Calculated properties

DFT (PBE) gives MoH₂ (Fm3̄m, No. 225) a V/N of 7 Å^3/atom.

In the lab, Li2CN2 (I4/mmm) shows a volume of 11.78 Å³/atom (diffraction). optB86b-vdW predicts that Li₂CN₂ (I4/mmm, No. 139) has a V/N of 12 Å^3/atom.

r2SCAN+D3(BJ)-ATM gives NbSiC₂ (P3m1, No. 156) a V/N of 12 Å^3/atom.

DFT (PBEsol) gives sulvanite Cu₃NbSe₄ a V/N of 22 Å^3/atom.

In experiments on K2S (Fm-3m), the volume is 33.65 Å³/atom (diffraction). PET-OMat-S (machine-learned potential) gives antifluorite K₂S a V/N of 35 Å^3/atom.

DFT (PBEsol) gives Ti₂CN (R3m, No. 160) a V/N of 12 Å^3/atom.

Measurements on YHg (Pm-3m) find a volume of 24.92 Å³/atom (diffraction). revPBE gives YHg (Pm3̄m, No. 221) a V/N of 25 Å^3/atom.

Stillinger-Weber (force field) predicts that CdZnSe₂ (P4̄m2, No. 115) (at 4 GPa) has a V/N of 24 Å^3/atom.